First-principles data

BEEF-vdW predicts that tetragonal SeTl (space group I4/mcm) has a mean atomic volume of 31.4 Å³/atom. Experiment gives it a volume of 28.02 Å³/atom (diffraction). vdW-DF2 predicts that 9R-BaO₃Ru has a mean atomic volume of 15.0 Å³/atom. When it is measured, the volume is 13.78 Å³/atom (diffraction). r2SCAN0 predicts that B₁₂Zr (space group Fm3̄m) has a mean atomic volume of 7.7 Å³/atom. Experiment gives B12Zr (Fm-3m) a volume of 7.82 Å³/atom (293 K, diffraction). DFT-PBEsol predicts that Gd2O3 (space group Ia-3) has a mean atomic volume of 15.4 Å³/atom. When Gd2O3 (Ia-3) is measured, the volume is 15.80 Å³/atom (293 K, diffraction).